* ZnHfO3 in No. 167: MACE-MPA-0 (machine-learned potential) shear modulus (Hill average) 86.80 GPa, Young's modulus (Hill average) 225.4 GPa, elastic constant C11 348.5 GPa, elastic constant C12 169.2 GPa, elastic constant C13 122.6 GPa, elastic constant C33 219.7 GPa
* CrFe in P4/nmm, 2 + 2 superlattice: SevenNet-0 (machine-learned potential) (remark: not the ground state) shear modulus (Hill average) 72.68 GPa, Young's modulus (Hill average) 198.2 GPa, Poisson's ratio (Hill average) 0.363, longitudinal speed of sound in a polycrystal 6.645 km/s, transverse speed of sound in a polycrystal 3.078 km/s, elastic Debye temperature 455.0 K
* TiNiGe half-Heusler: PET-OMat-S (machine-learned potential) shear modulus (Hill average) 77.95 GPa, Young's modulus (Hill average) 198.3 GPa, elastic constant C11 237.9 GPa, elastic constant C12 98.59 GPa, elastic constant C44 84.04 GPa, highest zone-centre vibration of the computed cell 273.8 cm⁻¹
* Hg2Zn2TeSSe2 in No. 156, periodic 3/3 multilayer: SevenNet-l3i5 (machine-learned potential) shear modulus (Hill average) 14.55 GPa, Young's modulus (Hill average) 39.36 GPa
* TaNbW2Mo2 in No. 38, periodic 1/1 multilayer: SevenNet-l3i5 (machine-learned potential) shear modulus (Hill average) 57.22 GPa, Young's modulus (Hill average) 159.7 GPa
* SiGe in No. 119, periodic 3/3 multilayer: Tersoff (force field) shear modulus (Hill average) 55.49 GPa, Young's modulus (Hill average) 137.1 GPa
* Sc2TaNbO8 in No. 65, periodic 1/1 multilayer: MACE-MPA-0 (machine-learned potential) shear modulus (Hill average) 86.02 GPa, Young's modulus (Hill average) 222.6 GPa, Poisson's ratio (Hill average) 0.294, longitudinal speed of sound in a polycrystal 7.276 km/s, transverse speed of sound in a polycrystal 3.933 km/s, elastic Debye temperature 567.1 K
* HfZrSn2S6Se2 in P3m1, 1 + 1 superlattice: SevenNet-l3i5+D3(BJ) (machine-learned potential) shear modulus (Hill average) 18.32 GPa, Young's modulus (Hill average) 46.89 GPa, elastic constant C11 110.7 GPa, elastic constant C12 36.54 GPa, elastic constant C13 13.39 GPa, elastic constant C33 33.70 GPa
* TaNbW4 in No. 67, periodic 2/2 multilayer: MACE-MPA-0 (machine-learned potential) shear modulus (Hill average) 115.1 GPa, Young's modulus (Hill average) 308.2 GPa, Poisson's ratio (Hill average) 0.339, longitudinal speed of sound in a polycrystal 5.326 km/s, transverse speed of sound in a polycrystal 2.626 km/s, elastic Debye temperature 343.1 K
* HfTiCN in No. 6, periodic 2/2 multilayer: PET-OMat-S (machine-learned potential) shear modulus (Hill average) 159.8 GPa, Young's modulus (Hill average) 393.4 GPa, Poisson's ratio (Hill average) 0.231, longitudinal speed of sound in a polycrystal 6.961 km/s, transverse speed of sound in a polycrystal 4.116 km/s, elastic Debye temperature 608.4 K [expt.: HfTiCN (alloy, Fm-3m): Poisson's ratio = 0.21 (sound velocity)]
* Cu2CoSn in No. 63: SevenNet-0 (machine-learned potential) shear modulus (Hill average) 31.99 GPa, Young's modulus (Hill average) 88.34 GPa, highest zone-centre vibration of the computed cell 228.2 cm⁻¹
* Y2TaNbO8 in P2, 1 + 1 superlattice: MACE-MPA-0 (machine-learned potential) shear modulus (Hill average) 61.56 GPa, Young's modulus (Hill average) 160.8 GPa, highest zone-centre vibration of the computed cell 766.2 cm⁻¹, Poisson's ratio (Hill average) 0.306, longitudinal speed of sound in a polycrystal 5.907 km/s, transverse speed of sound in a polycrystal 3.124 km/s